Computed values

crystal & symmetry & case & functional & remark & result & expt. \\
\hline
monoclinic In$_{5}$AlN$_{6}$ & No. 8 & uniaxial strain ∥ [100]: +0.75% & PBE0@PBE & doubtful: the smearing may have much effect on the result & computed E$_{g}$^dir 1.652 eV & - \\
rhombohedral MgGeN$_{2}$ & No. 166 & - & PBEsol & - & elastic modulus C$_{13}$ 53.73 GPa; elastic modulus C$_{33}$ 433.2 GPa; elastic modulus C$_{44}$ 131.2 GPa; Poisson's ratio from the Hill-averaged bulk and shear moduli 0.193; v$_{L}$ (polycrystal) 8.557 km s⁻¹; transverse elastic wave velocity in the polycrystal 5.280 km s⁻¹ & - \\
orthorhombic Ni$_{4}$SiGe$_{3}$ & No. 31 & +3% strain along the [001] axis, no transverse cell relaxation & LDA & - & average nearest-neighbor distance 2.301 Å; shortest Ni–neighbor distance in the first coordination shell 2.253 Å; longest Ni bond length in the first coordination shell 2.856 Å & - \\
rhombohedral CdZn$_{4}$S$_{4}$Te & No. 160 & (0001)-plane biaxial strain: +2%, cell clamped out of plane & Stillinger-Weber (force field) & - & strain energy per atom 13.24 meV per atom; average in-plane stress (σ$_{xx}$ + σ$_{yy}$)/2 (tensile > 0) 4.428 GPa & - \\
orthorhombic W$_{2}$MoVS$_{8}$ & No. 25 & uniaxial strain ∥ [001]: -2% & GFN1-xTB (tight binding) & - & electronic density of states near the Fermi level (within about 0.4 eV) 0.425 states/eV per atom; strain energy per atom 3.257 meV per atom; uniaxial stress σ (positive in tension) -3.256 GPa & - \\
rhombohedral InBAs$_{2}$ & No. 160 & - & r2SCAN & - & electronic density of states near the Fermi level (within about 0.2 eV) 0.051 states/eV per atom & - \\
CdZnSeS & Pmm2 & -3% biaxial strain in the (001) plane & LDA+U & - & computed E$_{g}$^dir 0.891 eV & Cd0.5Zn0.5S0.5Se0.5 (wurtzite, P63mc): band gap 2.43 eV (film, 300 K, optical transmission) \\
ferroelectric LiNbO$_{3}$ & - & initial space group Cc & SevenNet-l3i5 (machine-learned potential) & - & V/N 11.1 A^3/atom & volume 10.62 Å³/atom (diffraction) \\
hexagonal CaGa$_{2}$P$_{2}$ & No. 194 & under an applied pressure of 2 GPa & PBE & without LO-TO splitting & highest optical phonon frequency at Γ 325 1/cm & - \\
tetragonal Sc$_{2}$GaN$_{3}$ & No. 139 & - & LDA & - & V/N 10.4 A^3/atom & - \\
monoclinic YAl$_{5}$N$_{6}$ & No. 10 & - & PBEsol & - & ⟨d⟩ from the Al site to its 6 NNs 2.085 Å & - \\
tetragonal Sn$_{2}$ScTaO$_{6}$ & No. 123 & - & PBE & - & crystallographic density D$_{x}$ 6.850 g/cm^3; average nearest-neighbor distance 2.149 Å; lattice parameter a 4.062 Å; c-axis length 8.217 Å; ⟨d⟩ from the Sc site to its 6 NNs 2.063 Å & - \\